Simulation summary

Fe2Si (P-3m1) was studied in DFT-LDA, where its cell volume per atom equals 10.2 Å3/atom.
ScCu4Cd (F-43m) was studied in HSE, where its density of states within about 0.2 eV of the Fermi energy equals 0.378 states/eV per atom, its VRH shear modulus G equals 51.56 GPa, its E_VRH equals 133.2 GPa, its c11 equals 165.2 GPa, its c12 equals 77.50 GPa and its c44 equals 57.45 GPa.
YPdZn4 (R3m) was studied in GGA-PBEsol, where its formation energy equals -0.40 eV atom⁻¹.
Mg2SnGeN4 (I-4) was studied in DFT-LDA, where its cell volume per atom equals 12.5 Å3/atom.
MgCu2GeTe4 (I-42m) was studied in HISS, where its cell volume per atom equals 28.4 Å3/atom.
TaVIr6Al4 (I4/mmm) (uniaxial strain ε = +2.4% along [001]) was studied in r²SCAN, where its density of states within about 0.4 eV of the Fermi energy equals 0.350 states/eV per atom, its total energy per atom referenced to zero strain equals 6.849 meV per atom and its uniaxial tensile stress (negative in compression) equals 6.692 GPa.
Ca2AuAg (P4/mmm) was studied in GGA-PBEsol (remark: without LO-TO splitting), where its top zone-centre optical mode equals 201 1/cm.
δ-AuSn (P63/mmc) was studied in LAK, where its cell volume per atom equals 25.1 Å3/atom. Experiment gives it a volume of 22.35 Å³/atom (diffraction).
Within r²SCAN+rVV10, MgInSc2Ni (Cmcm) is found to have a formation energy of -0.38 eV atom⁻¹.
Bi3Sb2Se (P-3m1) (fixed Bi3Sb2Te cell) was studied in BEEF-vdW, where its density of states within about 0.2 eV of the Fermi energy equals 0.721 states/eV per atom.
Within GFN1-xTB (tight binding), WZrMo2S8 (P-6m2) (remark: doubtful: it relaxed to a cell whose proportions differ from the given one's by over 8%) is found to have a lowest zone-centre optic mode frequency (negative when imaginary) of 15.47 1/cm.
Within GGA-PBEsol, In2Ga3AsBi4 (Imm2) is found to have a formation energy of 0.03 eV atom⁻¹.
Within r²SCAN, Sc9Ni2Pd (Immm) is found to have a mean interatomic distance between palladium and its 8 nearest neighbouring atoms of 2.831 angstrom.
Within GGA-PBEsol, Cu3Ni4Ge2 (P-3m1) (remark: without LO-TO splitting) is found to have a top zone-centre optical mode of 255 1/cm.
RhPd (P3m1) was studied in r²SCAN, where its e-ph resistivity at 300 K (I ∥ ab) equals 12.37 μΩ·cm, its ρ_ph(300 K) along c equals 18.91 μΩ·cm, its electron-phonon interaction constant lambda equals 0.359 and its electron mean free path at 300 K equals 5.386 nm.
Within MACE-MPA-0 (machine-learned potential), Mg3Hg3S4Te2 (P3m1) is found to have a VRH shear modulus G of 14.58 GPa, an E_VRH of 39.04 GPa, a c11 of 63.03 GPa, a c12 of 33.81 GPa, a c13 of 25.58 GPa and a c33 of 67.60 GPa.
ordered Ac2Se1.5S0.5Te (Cm) (uniaxial strain ε = +1% along [010]) was studied in r²SCAN, where its cell volume per atom equals 35.6 Å3/atom.
AgSiP (R3m) was studied in PET-OMat-S+D3(BJ) (machine-learned potential), where its lowest zone-centre optic mode frequency (negative when imaginary) equals 78.27 1/cm.
Nb3VAu4 (I4/mmm) was studied in PET-OMat-S (machine-learned potential), where its transverse sound velocity v_t of the polycrystalline aggregate equals 2.126 km s⁻¹ and its Debye temperature from elastic constants equals 274.5 K.
ordered SnPbSTe0.5Se0.5 (Pm) (uniaxial strain ε = -1.2% along [100]) was studied in r²SCAN+rVV10, where its lattice constant a equals 4.588 angstrom, its lattice constant b equals 4.215 angstrom, its c lattice constant equals 11.75 angstrom, its calculated density equals 6.742 g/cc, its ⟨d_NN⟩ equals 2.760 angstrom and its minimum first-shell distance around Pb equals 2.860 angstrom.
Ba2CoAuN (P4/mmm) was studied in r²SCAN, where its density of states within about 0.2 eV of the Fermi energy equals 0.446 states/eV per atom.
Within DFT-LDA, Ga6P3SbAs2 (Cm) (remark: doubtful: the gap is so narrow that the bands may be inverted) is found to have an average electron effective mass of 0.08 mₑ.
Ti3MnFe2 (P4/mmm) was studied in GGA-PBEsol, where its formation energy equals -0.42 eV atom⁻¹.
Ta2Ti2Ir3Rh (Fmmm) was studied in GGA-PBEsol, where its lowest zone-centre optic mode frequency (negative when imaginary) equals 47.16 1/cm.